Compound, Symmetry, Case, Functional, Remark, Volume [A^3/atom], lab value
CdZn3Se3Te, R3m, -, DFT-r2SCAN, -, 26, -
rock-salt SrO, Fm-3m, -, r²SCAN0, -, 17, "volume 17.19 Å³/atom (298 K, diffraction)"
CuPd2Sn, P4/mmm, -, PET-OMAD-S (machine-learned potential), -, 15, -
VSi2, Fm-3m, -, SevenNet-l3i5 (machine-learned potential), -, 15, VSi2 (P6422): volume 12.82 Å³/atom (diffraction)
ZrOSe, P4/nmm, -, DFT-r2SCAN, -, 15, -
Sr5LaMg2Ag4, I4/mmm, -, DFT-HSE06, -, 32, -
PSeCl, R3m, -, PET-OMAD-S+D3(BJ) (machine-learned potential), -, 21, -
Ga2Al2As3Sb, Cmm2, -, GFN1-xTB (tight binding), -, 24, -
RbIF, I4/mmm, -, MS-PBEl, -, 34, -
HfZr2Se3Te3, P3m1, at a pressure of 3 GPa, rev-vdW-DF2, -, 26, -
YNiB2, Amm2, +2.25% strain applied along the [100] axis, SCAN+rVV10, -, 14, -
AlPO4, P21, -, DFT-PBEsol, -, 16, AlPO4 (P3121): volume 12.86 Å³/atom (diffraction)
IrNiSi2, Pmc21, -, r²SCAN-L, -, 13, -
KB2NbO6, R-3, -, r²SCAN+D3(BJ)-ATM, -, 12, -
Rb2Na2SeTe, P4mm, -, PET-OMat-S (machine-learned potential), -, 35, -
InAl6N7, R3m, +1% strain applied along the [0001] axis, SevenNet-0+D3(BJ) (machine-learned potential), -, 11, -
CaHg2Cd2S5, Imm2, -, PET-OMAD-S (machine-learned potential), -, 26, -
GaAlSb2, P3m1, +2% uniaxial strain along [0001], PET-OMAD-S+D3(BJ) (machine-learned potential), -, 28, -
Rb2CaThO4, P2/m, -, DFT-PBEsol, -, 18, -
TaIn2, P4/mmm, -, MACE-MPA-0 (machine-learned potential), -, 22, -
AlVO4, F-43m, -, OFR2, -, 21, -
CaLa, P-3m1, -, PET-OMAD-S (machine-learned potential), -, 37, -
Hf2ZrN, Cmmm, -, HISS, -, 18, -
wurtzite MgTe, -, -1% strain applied along the [11-20] axis, DFT-PBEsol, -, 33, unstrained MgTe (P63mc): volume 32.42 Å³/atom (diffraction)
wurtzite CdSe, P63mc, -, DFT-r2SCAN, -, 29, volume 28.05 Å³/atom (diffraction)
NbPtS3Se, P3m1, -, GFN1-xTB (tight binding), doubtful: it relaxed to a cell whose proportions differ from the given one's by over 8%, 15, -
HfTaSe2Te2, P-3m1, -, rVV10, -, 27, -
Cd2Hg3Te5, R3m, (0001) in-plane biaxial strain of -2%, SevenNet-l3i5 (machine-learned potential), -, 36, -
chalcopyrite BeGeN2, -, -, DFT-PBEsol, -, 9, -
RuIr7, Fm-3m, -, BEEF-vdW, -, 15, -
PtPdNi2Si2, P4mm, +0.8% strain applied along the [001] axis, LAK, -, 13, -
Rb2PdS2, Immm, -0.5% strain applied along the [100] axis, r²SCAN+SOC, -, 26, -